- InGa2AlO6 (space group Cm, monoclinic): HSE06@PBE calculated direct band gap 4.240 eV
- Al2O3 (space group R3m, rhombohedral): GW (G₀W₀@PBEsol) calculated direct band gap 6.378 eV; vs expt.: Al2O3 (R-3c): band gap 9.0 eV
- TiSn2S6 (space group P-3m1, trigonal), at 3 GPa: LDA (remark: doubtful: the gap is so narrow that the bands may be crossed or inverted) calculated direct band gap 0.341 eV
- ZrSiO4 (space group P21, monoclinic): PBE calculated direct band gap 4.850 eV